DFT results

formula; space group; system; theory; remark; result; expt.
Ta3Ge2Si4; C2; (001) surface, 20.0 Å film; r2SCAN+rVV10; -; work function Φ 4.42 eV; -
HgAl2Se4; C2; -; PBEsol; -; "a-axis lattice constant 8.115 Å; b lattice parameter 10.78 Å; c lattice constant 5.739 Å; density 5.338 g/cm3; average nearest-neighbor distance 2.444 Å; average distance d_avg from Al to the 4 nearest atoms 2.409 Å"; HgAl2Se4 (spinel, Fd-3m): density = 6.06 g/cm³ (metastable high-pressure phase, X-ray density)
Fe3NiSb7As; Pm, monoclinic; -; AM05; -; total magnetic moment per atom 0.14 Bohr magnetons per atom; -
indium monobismuthide; P63/mmc, hexagonal; (11-20) surface plane, thickness t = 4.3 Å; PET-OMAD-S (machine-learned potential); -; surface energy γ 0.23 J/m2; -
K2Bi3Pb; R-3m, rhombohedral; -; LDA; doubtful: the k-mesh, or the interpolation on it, may be too coarse; density of states N(E) averaged over approximately EF ± 0.4 eV 0.394 states/eV per atom; -
Ca2SbBr; P-6m2, hexagonal; (11-20) surface plane, thickness t = 5.3 Å; PBE+D3(BJ); doubtful: it includes the strain energy of another functional's geometry; surface energy γ 0.40 J/m2; -
tungsten mononitride; P63mc, hexagonal; Ti on the W site, 25% Ti doping; r2SCAN; -; density of states N(E) averaged over approximately EF ± 0.4 eV 0.488 states/eV per atom; -
alpha-cristobalite-like carbon dioxide; -; (001) surface plane, thickness t = 4.2 Å; HSE06; -; E_vac − E_VBM 10.43 eV; -
SC16 gallium(III) arsenide; Pa-3, cubic; neutral missing As atom, supercell size: 32 atoms; optB86b-vdW; -; theoretical ε(lowest unoccupied) − ε(highest occupied) 0.000 eV; -
hafnium zirconate; Pmmn, orthorhombic; (100) surface plane, thickness t = 3.6 Å; PBE0@PBE; -; E_vac − E_VBM 7.65 eV; -
ZrSiC2; R3m, rhombohedral; (11-20) surface plane, thickness t = 6.6 Å; LDA; -; E_vac − E_VBM 3.91 eV; -
rhodium sesquisulfide; R-3c, rhombohedral; Ni on the Rh site, substituted fraction x = 1/12; PBE; -; "a-axis lattice constant 5.991 Å; c lattice constant 15.85 Å; mean distance between the dopant and its 6 nearest neighbours 2.342 Å; lattice volume change on a per-atom basis -0.567 %"; -
scheelite-type strontium molybdate(VI); I41/a, tetragonal; -; PBE; -; "a-axis lattice constant 5.463 Å; c lattice constant 12.19 Å; density 4.518 g/cm3; average nearest-neighbor distance 1.923 Å; closest atom–atom distance 1.784 Å"; a = 5.36, c = 11.94 Å (scheelite), density = 4.701 g/cm³ (tetragonal, 298 K)
WC-type niobium mononitride; P-6m2, hexagonal; vanadium on the Nb site, substituted fraction x = 1/18; PBEsol; -; "a-axis lattice constant 2.924 Å; c lattice constant 2.845 Å; mean distance between the dopant and its 6 nearest neighbours 2.174 Å; lattice volume change on a per-atom basis -1.058 %"; -
ZrTiN2; R-3m; (11-20) surface, 6.2 Å film; CHGNet 0.3.0 (machine-learned potential); -; surface energy γ 1.26 J/m2; -
Fe3Ni4; C2/m, monoclinic; -; PBE; -; ΔHf -0.02 eV per atom; -
tetragonal lanthanum orthoniobate; -; (001) surface plane, thickness t = 11.5 Å; PBEsol; -; theoretical E_gap 3.88 eV; bulk LaNbO4 (monoclinic fergusonite, C2/c): band gap = 4.35 eV (powder, UV-vis diffuse reflectance)
Sc2InAlN4; R-3m, rhombohedral; (11-20) surface plane, thickness t = 7.9 Å; PBE0; -; theoretical E_gap 2.32 eV; -
wurtzite-derived beta-copper(I) gallium oxide; -; (100) surface plane, thickness t = 5.3 Å; PBEsol; -; surface energy γ 0.54 J/m2; -
SnSiC2; P-4m2; -; LDA; doubtful: it includes the strain energy of another functional's geometry; formation energy referenced to the F-43m phases of SiC and SnC 97.63 meV atom⁻¹; -
NbWS2Se2; Cm; -; PBE+D3(BJ); -; ΔHf -0.89 eV per atom; -
HfPtGe2; Pmn21; (100) surface, 7.7 Å film; PBEsol; doubtful: it includes the strain energy of another functional's geometry; surface energy γ 1.65 J/m2; -
Al4P3As; Pm, monoclinic; neutral missing P atom (site 1 of 3), supercell size: 32 atoms; LDA; doubtful: the moment doesn't fit the electron count, so bands are partly filled on this k-mesh; "total magnetic moment per cell 0.649 μB; highest spin moment of any atom 0.053 μB"; -
W4SSe7; P3m1; V substituting for W (site 3 of 4), 1 in 12; PBE+D3(BJ); -; theoretical ε(lowest unoccupied) − ε(highest occupied) 0.000 eV; -
Mg4SO3; Pm-3m; -; PBE+D3(BJ); doubtful: the cell and its end members may not have kept one structure; formation energy referenced to the Fm-3m phases of MgO and MgS 330.7 meV atom⁻¹; -
HfSeS; P3m1, trigonal; two-dimensional crystal, number of layers: 2; PBE; -; conduction band minimum below the vacuum level 5.01 eV; -
Sc3Al2N5; Immm, orthorhombic; -; r2SCAN; -; theoretical E_gap 0.99 eV; -
2H-germanium; -; (11-20) surface plane, 12.0 Å slab, dangling bonds saturated with H; PBEsol; -; "slab thickness between the outermost non-H nuclei 9.920 Å; smallest separation between two non-hydrogen atoms 2.437 Å"; -
LaY3Sc4O12; Pm; -; HSEsol; doubtful: it includes the strain energy of another functional's geometry; formation energy referenced to the Pnma phases of LaScO3 and YScO3 8.527 meV atom⁻¹; -
stishovite (SiO2); P42/mnm; (100) surface, 8.4 Å film; non-SCC DFTB (tight binding); -; surface energy γ 0.87 J/m2; SiO2 (phase not stated): mean surface energy = 0.3 J/m²
PtGa; P213; Cd substituting for Ga, 1 in 16; r2SCAN; doubtful: it includes the strain energy of another functional's geometry; substitution energy E_sub 1.02 eV; -
3R-CuRhO2; -; Zn on the Cu site, substituted fraction x = 1/7; mBJ; -; "theoretical largest energy gap near the Fermi level 1.124 eV; theoretical ε(lowest unoccupied) − ε(highest occupied) 0.000 eV"; undoped CuRhO2 (3-layer polytype, R-3m): band gap = 1.9 eV (powder, absorption edge in diffuse reflectance)